sodium hydrogen difluoride (NaHF2) in R-3m (P = 4 GPa) was studied in PBE0, where its calculated minimum direct energy gap equals 10.39 eV.
Within GW (G0W0@PBE), brucite MgH2O2 in P-3m1 (at 3 GPa) is found to have a calculated minimum direct energy gap of 7.883 eV.
Within GW (G0W0@PBE), CuAu-ordered GaAlN2 in P-4m2 is found to have a calculated minimum direct energy gap of 4.053 eV.
vacancy-ordered double perovskite rubidium hexachlorostannate in Fm-3m (P = 1 GPa) was studied in HSE06@PBE, where its calculated minimum direct energy gap equals 3.781 eV. As measured, Rb2SnCl6 (Fm-3m) at ambient pressure has an optical gap of 4.42 eV (powder, diffuse reflectance).
sodium hexafluorophosphate (NaPF6) in Fm-3m (+4.5% biaxial strain parallel to (001)) was studied in GW (G0W0@PBEsol), where its calculated minimum direct energy gap equals 12.33 eV.
calcium magnesium metasilicate (CaMgSi2O6) in R-3 (in the CaMgC2O6 lattice) was studied in PBE, where its calculated minimum direct energy gap equals 5.557 eV.
rock-salt rubidium hydride was studied in GW (G0W0@PBE), where its calculated minimum direct energy gap equals 5.263 eV. As measured, it has a band gap of 4.91 eV (powder, optical transmission).
Within HSE06@PBE, silicon dioxide (SiO2) in Cc (P = 9 GPa) is found to have a calculated minimum direct energy gap of 8.079 eV. In experiments on SiO2 (P42/mnm) at ambient pressure, the optical gap is 8.75 eV (single crystal, 290 K, optical absorption threshold).
Within revPBE, antifluorite potassium selenide is found to have a calculated minimum direct energy gap of 2.614 eV.
3C-silicon carbide (under uniaxial strain of -2% in the [110] direction) was studied in revPBE+D3(BJ), where its calculated minimum direct energy gap equals 4.348 eV. Measurements on unstrained SiC (3C, F-43m) find a smallest direct gap of 6.0 eV (298 K).
AlBPSb in P3m1 (at 9 GPa) was studied in r2SCAN, where its calculated minimum direct energy gap equals 1.714 eV.
Within PBE0, sodium telluride (Na2Te) in Fm-3m is found to have a calculated minimum direct energy gap of 3.539 eV.